Computed values

DFT (r2SCAN) predicts that magnesium metasilicate [#12] has a formation energy of -3.03 eV/atom. In experiments on MgSiO3 (enstatite, Pbca), the formation enthalpy is -1548.9 kJ/mol (298 K). DFT (PBEsol) gives Ba2 O1 P2 Sr2 [#139] a formation energy of -1.61 eV/atom. MS-B86bl predicts that Ag4 Br5 Li1 [#87] (remark: doubtful: it includes the strain energy of another functional's geometry) has a formation energy of -0.47 eV/atom. r²SCAN+rVV10 gives S1 Sn3 Te2 [#8] a formation energy of -0.34 eV/atom. r²SCAN+SOC predicts that N1 Nb3 [#167] has a formation energy of -0.72 eV/atom. DFT (r2SCAN) gives As3 Ga2 In4 Sb3 [#156] a formation energy of -0.27 eV/atom. optB88-vdW gives Al1 Mg1 Rh1 Ti1 [#216] a formation energy of -0.57 eV/atom. hybrid DFT (HSE06) predicts that Mg4 Ni1 Rh1 [#97] has a formation energy of -0.35 eV/atom. hybrid DFT (HSE06) gives Hg1 Mg3 Se1 Te3 [#156] a formation energy of -0.92 eV/atom. DFT (PBEsol) predicts that C1 Si1 Sn1 [#8] has a formation energy of 0.51 eV/atom. DFT (r2SCAN) predicts that Ge3 O8 Si1 [#10] has a formation energy of -2.06 eV/atom. PET-OMat-S (machine-learned potential) predicts that As1 Ga3 In2 P4 [#160] has a formation energy of -0.29 eV/atom. rVV10 predicts that Nb4 S7 Te1 [#156] has a formation energy of -1.04 eV/atom. DFT (r2SCAN) gives Fe6In5Pb [Immm] a formation energy of 0.10 eV/atom. GAM gives B1 Co3 Zr1 [#221] a formation energy of -0.22 eV/atom. AM05 gives Cu1 Ge2 La1 Zn1 [#119] a formation energy of -0.54 eV/atom. MACE-MPA-0 (machine-learned potential) gives ZrTiPdIn [P4mm] a formation energy of -0.40 eV/atom. optB88-vdW predicts that Br6 K2 Lu1 Rb1 [#146] has a formation energy of -2.11 eV/atom. DFT (PBEsol) predicts that AgFeSb [P4/nmm] has a formation energy of 0.13 eV/atom. r²SCAN-L gives Ba1 Ga1 Zn3 [#107] (remark: doubtful: it includes the strain energy of another functional's geometry) a formation energy of -0.30 eV/atom. DFT (r2SCAN) gives L12 Co3Pt a formation energy of -0.11 eV/atom. DFT (LDA) gives Fe2 Ge1 Sn1 [#123] a formation energy of 0.08 eV/atom. PET-OMat-S+D3(BJ) (machine-learned potential) predicts that C3 Si5 [#121] has a formation energy of 0.03 eV/atom. hybrid DFT (HSE06) gives Co2MnAl [P4/mmm] (remark: doubtful) a formation energy of -0.27 eV/atom. As measured, Co2MnAl (alloy, Pm-3m) has a formation enthalpy of -110.4 kJ/mol (298 K, high-temperature direct synthesis calorimetry). DFT (r2SCAN) predicts that Al1 As1 La1 P1 [#115] has a formation energy of -0.78 eV/atom. PET-OMat-S (machine-learned potential) predicts that Co1 Ni2 Pd1 [#160] has a formation energy of 0.05 eV/atom. DFT (r2SCAN) predicts that Mg2 S5 Zn3 [#160] has a formation energy of -1.25 eV/atom. DFT (PBEsol) gives barium orthothiophosphate [#166] a formation energy of -1.30 eV/atom. SG4 predicts that Ti2ZnN [P63/mmc] has a formation energy of -1.11 eV/atom. WC gives Li1 Na1 S4 Ta2 [#164] (remark: doubtful: it includes the strain energy of another functional's geometry) a formation energy of -1.32 eV/atom. hybrid DFT (HSE06) gives Ag1 Al1 Au2 [#166] a formation energy of -0.18 eV/atom. DFT (PBEsol) predicts that Ga7P3Bi3Sb [R3m] has a formation energy of -0.06 eV/atom.